Simulation summary

Li2ClI in R-3m
functional: DFT (LDA)
volume: 20.1 Å³/atom

CdNi2O4 in Fd-3m, ↑↓↑↓ spin stacking of (001) planes
functional: DFT-PBEsol
volume: 10.7 Å³/atom

TaSnS4, sheet, +1.5% uniaxial strain in its plane, at right angles to a shortest lattice vector
functional: DFT-PBEsol
work function: 5.57 eV

TiGe2O6 in C2, +1.5% axial strain in the [001] direction
functional: DFT-PBEsol
electron effective mass: 1.39 m_e

In4S5Se in C2
functional: HSE06@PBE
remark: doubtful: the step to a band edge, which was taken from another method's bands, may not hold here
calculated band gap: 1.32 eV

Zn2BTaAs4 in I-4
functional: SCAN
calculated band gap: 0.29 eV

In2AlP3 in P3m1
functional: DFT-PBEsol
shear modulus (Hill average): 35.75 GPa
Young's modulus (Hill average): 92.11 GPa
elastic constant C11: 127.0 GPa
elastic constant C12: 48.53 GPa
elastic constant C13: 40.75 GPa

NaSnP in P6_3mc, (10-10) plane strained biaxially by +1%
functional: DFT-HSE06
calculated smallest direct gap: 1.609 eV

LaH2 in P4_2/mnm
functional: DFT-PBEsol
formation energy: -0.42 eV/atom
measured: LaH2 (Fm-3m): formation enthalpy -207.5 kJ/mol

zinc-blende GaAs in F-43m
functional: HSE06@PBE
calculated band gap: 1.26 eV
measured: band gap 1.4 eV (zincblende)

BaCaTi2O6 in P4mm, cell parameters taken from BaSrTi2O6
functional: DFT-PBE
mean distance to the nearest neighbour: 2.059 Å
mean distance from the Ca site to its 12 nearest neighbours: 2.792 Å

CoCu in Pm-3m
functional: PW91
remark: doubtful: it includes the strain energy of another functional's geometry
energy relative to the Cm structure: 138.8 meV/atom

HfSnO4 in Cmmm, sheared by +4.5% between the [010] and [001] axes
functional: DFT-PBE
energy relative to the unstrained cell: 7.181 meV/atom
shear stress: 4.020 GPa

HfZr2Se6 in I4/mmm
functional: MACE-MPA-0 (machine-learned potential)
formation energy: -1.03 eV/atom

Pb3HfSn2S9 in Cmmm
functional: DFT-r2SCAN
volume: 25.2 Å³/atom

In3Ga2AlSb6 in Cm
functional: DFT-PBEsol
formation energy: -0.08 eV/atom

cubic BaZrO3, [111] axis strained by +2.4%, remaining dimensions unchanged
functional: DFT (LDA)
lowest optical phonon at the zone centre (negative if imaginary): 79.12 cm⁻¹
mean electronic relative permittivity: 4.932
measured: unstrained BaZrO3 (Pm-3m): electronic permittivity 4

WZrS3Te in P-6m2
functional: PBE+D3(BJ)
formation energy: -0.93 eV/atom

H2CdSnO4 in Pm, cell parameters taken from H2CdGeO4
functional: DFT-PBE
electron effective mass: 0.28 m_e

Pb2SbF in P4/mmm, cell parameters taken from Ba2SbF
functional: DFT-PBEsol
mean distance to the nearest neighbour: 2.925 Å
mean distance from the Pb site to its 2 nearest neighbours: 2.719 Å

InSb-I
functional: DFT-r2SCAN
remark: doubtful: so small a gap may close between the k-points
calculated band gap: 0.02 eV
measured: band gap 0.17 eV (zincblende, 300 K)

CuPt-ordered GaAlAs2, -4.5% axial strain in the [0001] direction
functional: HSE06@PBE
calculated band gap: 1.07 eV

Zr2MoSnTe8 in P2/m
functional: DFT-PBE
mean distance from the Mo site to its 6 nearest neighbours: 2.780 Å

Sn2Ge5Si in P3m1
functional: MACE-MPA-0 (machine-learned potential)
volume: 25.7 Å³/atom

ScAlSi2O7 in C2
functional: DFT-r2SCAN
formation energy: -3.27 eV/atom

RhCo4Ag in P-6, (10-10) plane strained biaxially by +3%
functional: DFT-PBE
remark: doubtful
energy relative to the unstrained cell: 20.27 meV/atom

Pt8GeSi3 in P2/m
functional: DFT-PBE
volume: 16.1 Å³/atom

PdCd3 in Pm-3m
functional: PW91
density of states within about 0.2 eV of the Fermi level: 0.321 states/eV per atom
mean Fermi velocity: 11.96 10⁵ m/s

NaNbO3 in R3m, (0001) plane strained biaxially by +1.6%
functional: DFT-r2SCAN
volume: 12.7 Å³/atom
measured: unstrained NaNbO3 (Pbcm): volume 11.89 Å³/atom (diffraction)

Al4NP2As in R3m
functional: GFN1-xTB (tight binding)
lowest optical phonon at the zone centre (negative if imaginary): 48.87 cm⁻¹

Pd3Pt3GeSi2 in P-6
functional: MACE-MPA-0 (machine-learned potential)
bulk modulus: 184 GPa

TiSi3C3Sn in P3m1
functional: r2SCAN+rVV10
density of states within about 0.2 eV of the Fermi level: 0.209 states/eV per atom
spin polarisation near the Fermi level: 15.75 %
largest spin moment on one atom: 0.085 μB